Computed values

| crystal | symmetry | case | lab value | theory | remark | result |
|---|---|---|---|---|---|---|
| AlO3Yb | Pnma, #62 | - | - | r2SCAN | - | volume 10 Å³/atom |
| Mo2NiP | P21/m | - | - | r2SCAN | - | volume 13 Å³/atom |
| (102)-oriented Si4V3Zr2 surface | P2_1/c, #14 | - | - | r2SCAN | - | work function 4.2 eV |
| CrNbSe5 | P2_1/m, #11 | - | - | r2SCAN+rVV10 | - | exfoliation energy without the dispersion term 8.6 meV/Å² |
| MnSeO3 | Pnma | - | ordered moment 4.64 μB (for Mn, 2.6 K, neutron powder diffraction) | r2SCANh | - | largest atomic moment 4.26 μB; magnetisation 0.00 T; lead of parallel spins over the best other order -18 meV per magnetic atom |
| Ge7Y3 | Cmmm, #65 | - | - | r2SCAN | - | bulk modulus 79 GPa |
| FGdO4S | P2_1/c, #14 | - | - | r2SCAN | - | volume 12 Å³/atom |
| Ni2TiSn | Fm-3m | (111) surface, no spin | - | r2SCAN | - | work function 4.8 eV |
| Ag3Ba4Mg | Pmm2, #25 | - | - | r2SCAN | - | formation energy -0.2 eV/atom |
| (210)-oriented SiTh surface | Pnma, #62 | - | - | r2SCAN | - | surface energy 1.2 J/m2 |
| TaRe | Pm-3m | - | - | r2SCAN | - | magnetic moment 0.0 μB/atom |
| Cu8Si | I4/mmm, #139 | interstitial H atom | - | r2SCAN | - | binding energy of one added H atom -0.51 eV; volume that one added H atom takes up 2.8 Å³; change of the cell's net moment with one H atom added 0.00 μB |
| orthorhombic Se2Si | - | As incorporated on the Si sublattice | - | the study of a defect (r2SCAN+rVV10, against HSE06's band edges) | - | defect's formation energy in mid-gap, under the growth that favours it 0.99 eV |
| SSnTe | P2_1/c, #14 | - | - | r2SCAN+rVV10 | - | formation energy -0.2 eV/atom |
| NiZn5 | P-62m | (11-20) surface | - | r2SCAN | - | adsorption energy of OH by r2SCAN -0.20 eV; adsorption energy of Cl by r2SCAN -0.98 eV; adsorption energy of Cl less that of OH by r2SCAN -0.779 eV |
| Pd3Rb2Se4 | Fddd, #70 | - | - | r2SCAN | - | formation energy -0.8 eV/atom |
| Ag8In7NbSe8Te8 | C2, #5 | - | - | HSE06 | - | calculated band gap 0.7 eV |
| Se5SnTl2 | I4/mcm, #140 | - | - | HSE06 | - | calculated band gap 0.9 eV |
| GaPSe2S2 | P21/c | - | - | r2SCAN+rVV10 | - | magnetic moment 0.0 μB/atom |
| PtS2 | P-3m1, #164 | interstitial Na atom | - | the study of a defect (r2SCAN+rVV10, against HSE06's band edges) | - | defect's formation energy in mid-gap, under the growth that favours it 0.95 eV; interstitial's formation energy in mid-gap, from its element -0.91 eV |
| G-phase Al16Co7Hf6 | - | - | - | r2SCAN | - | bulk modulus 144 GPa |
| Ho2PbTe4 | P2/m, #10 | - | - | r2SCAN | 4f moments left out | magnetic moment 0.0 μB/atom |
| CsCuSe4 | P2_12_12_1, #19 | - | - | r2SCAN+rVV10 | - | bulk modulus 19 GPa |
| AlSc3Zn2 | Cmmm, #65 | - | - | r2SCAN | - | surface energy of the lowest termination of the easiest face 1.35 J/m² |